Simulation summary

With r²SCAN, we obtain for monoclinic AuAg2Cu2In7 (space group P2) a lattice constant a of 5.366 Å, a lattice constant b of 9.607 Å, a lattice constant c of 5.445 Å, a density of 9.050 g/cm³, a mean distance to the nearest neighbour of 2.800 Å and a β of the conventional cell of 118.6 °.
When GaSb (zinc blende, F-43m) is measured, the highest zone-centre phonon is 225.6 cm⁻¹ (Raman scattering). Calculations on GaSb (space group I-4m2) with RPBE (remark: without LO-TO splitting) yield a highest zone-center phonon frequency of 130 cm⁻¹.
Calculations on Ti3SnO8 (space group C2/m) (+1.2% biaxial strain in the (001) plane) with rigid-ion Morse (force field) yield an energy relative to the unstrained cell of 3.670 meV/atom and a mean in-plane stress, positive in tension of 4.457 GPa.
Calculations on Mo3WS8 (space group Imm2) (+1.5% uniaxial strain along [100]) with PBE+D3(BJ) (remark: doubtful) yield a mean electron effective mass of 0.61 electron masses.
With GGA-PBE, we obtain for cubic cuprous selenide (space group Fm-3m) (at the lattice parameters of Cu2S) a shear modulus (Hill average) of 6.52 GPa, a Young's modulus (Hill average) of 19.28 GPa, an elastic constant C11 of 156.8 GPa, an elastic constant C12 of 153.2 GPa and an elastic constant C44 of 14.15 GPa.
Calculations on trigonal Sn2GeTe3 (space group P-3m1) (ε_[1-100] = +2.4%, uniaxial) with r2SCAN+SOC yield an energy relative to the unstrained cell of 2.145 meV/atom and a uniaxial stress, positive in tension of 1.088 GPa.
With r²SCAN, we obtain for tetragonal NiY2O4 (space group I4/mmm) a lattice constant a of 3.772 Å, a lattice constant c of 11.76 Å, a density of 5.965 g/cm³ and a mean distance to the nearest neighbour of 2.032 Å.
Calculations on rhombohedral AlB5N6 (space group R32) with revPBE+D3(BJ) yield a mean electron effective mass of 0.99 electron masses.
Calculations on monoclinic Mo4S3Te5 (space group Pm) (under biaxial strain of +3% in the (001) plane, other dimensions fixed) with PET-OMAD-S+D3(BJ) (machine-learned potential) yield an energy relative to the unstrained cell of 23.76 meV/atom and a mean in-plane stress, positive in tension of 5.726 GPa.
With PET-OMat-S (machine-learned potential), we obtain for rhombohedral K6InAuS4 (space group R-3) (remark: without LO-TO splitting) a highest zone-center phonon frequency of 301 cm⁻¹.
With r²SCAN, we obtain for CsCl-type LiAg (space group Pm-3m) (remark: doubtful) a mean Fermi velocity of 9.479 10⁵ m/s.
Experiment gives SiO2 (P42/mnm) an optical gap of 8.75 eV (single crystal, 290 K, optical absorption threshold). With HSE, we obtain for stishovite (SiO2) (space group P42/mnm) a calculated band gap of 7.5 eV.
With LDA, we obtain for cubic copper (space group Im-3m) a density of states within about 0.2 eV of the Fermi level of 0.295 states/eV per atom, a mean Fermi velocity of 11.07 10⁵ m/s and an energy relative to the I4/mmm structure of 2.16 meV/atom.
Experimentally, ZnSe (P63mc) has a band gap of 2.8 eV (wurtzite, 0 K, direct). Calculations on wurtzite zinc(II) selenide with GW (G0W0 from PBE) yield a calculated band gap of 2.4 eV.
Calculations on hexagonal SrFI (space group P6_3/mmc) with GGA-PBE yield a hole mass (harmonic mean over directions) of 0.746 m_e.
With PET-OMAD-S (machine-learned potential), we obtain for AgCu2Sn (space group Pmn21) (-1% biaxial strain in the (001) plane) an energy relative to the unstrained cell of 1.285 meV/atom and a mean in-plane stress, positive in tension of -1.306 GPa.